How well do first-principles methods describe skutterudite CoAs3?

### Lattice constant a
| source | value | notes |
|---|---|---|
| OFR2 | 8.165 Å | calculated |
| PBEsol | 8.15 Å | calculated |
| vdW-DF2 | 8.582 Å | calculated |
| rVV10 | 8.367 Å | calculated |
| optB86b-vdW | 8.216 Å | calculated |
| PBE | 8.267 Å | calculated |
| PBE0 | 8.166 Å | calculated |
| RPBE | 8.325 Å | calculated |
| r²SCAN | 8.199 Å | calculated |
| LAK | 8.34 Å | calculated |
| HSE06 | 8.169 Å | calculated |
| LDA | 8.089 Å | calculated |
| PBE+U | 8.266 Å | calculated |
| B3LYP | 8.326 Å | calculated |
| lab | 8.189 Å | skutterudite, X-ray diffraction |
| lab | 8.206 Å | skutterudite, 298 K |
| lab | 8.204 Å | skutterudite, 298 K |
| lab | 8.204 Å | - |

### Lattice thermal conductivity at 300 K
| source | value | notes |
|---|---|---|
| r²SCAN | 24 W/(m K) | calculated |
| Boltzmann equation in r2SCAN | 23.5 W/(m K) | calculated |
| lab | 14 W/(m K) | thermal conductivity, skutterudite, lattice part, approximate |

### Bulk modulus
| source | value | notes |
|---|---|---|
| r2SCAN0 | 127 GPa | calculated |
| PBE | 114 GPa | calculated |
| optB88-vdW | 112 GPa | calculated |
| rVV10 | 104 GPa | calculated |
| PBEsol | 130 GPa | calculated |
| r²SCAN | 124 GPa | calculated |
| BLYP | 92.9 GPa | calculated |
| AM05 | 129 GPa | calculated |
| LDA | 138 GPa | calculated |
| PBEsol, Reuss's bound at 300 K, on the crystal relaxed again in that | 125 GPa | calculated |
| HSE06 | 125 GPa | calculated |
| PET-OMat, Reuss's bound at 300 K, on a structure that the potential relaxed and DFT didn't | 109 GPa | calculated |
| LAK | 102 GPa | calculated |
| PBE0 | 126 GPa | calculated |
| lab | 101 GPa | skutterudite |